Simulation summary

At the PBE+D3(BJ) level, tetradymite-type Sb2SeTe2 (R-3m) (-1.5% uniaxial strain along [11-20]) shows a lowest optical-branch frequency at the BZ center (negative for an imaginary mode) of 49.37 1/cm.
At the DFT-PBE level, tetragonal RbCuMnS2 (I-4m2) (-4.5% biaxial strain in the (001) plane) shows an ε_zz (z normal to the (001) plane) of 3.355 %.
According to DFT-PBEsol, hexagonal molybdenum phosphide (P63/mmc) has an enthalpy of formation of -0.73 eV atom⁻¹.
Measurements on unstrained MnSe (P63mc) find a volume of 24.70 Å³/atom (diffraction). At the DFT-r2SCAN level, hexagonal manganese selenide (P63/mmc) (+0.5% uniaxial strain along [0001]) shows a V/N of 19.8 Å³/atom.
According to DFT-HSE06, tetragonal PZT 50/50 (P4mm) has a calculated smallest direct gap of 3.821 eV.
At the SevenNet-0 (machine-learned potential) level, Ta2O5 (I4/mmm) (remark: doubtful) shows an energy relative to the Pmm2 phase of 63.54 meV atom⁻¹.
At the PBEsol+D3(BJ) level, tetragonal Ga5Te3S2 (I4/mmm) (at 4 GPa) shows a calculated band gap E_g of 0.00 eV.
According to DFT-HSE06, trigonal ZnPbSeTe (P3m1) has a calculated band gap E_g of 1.21 eV.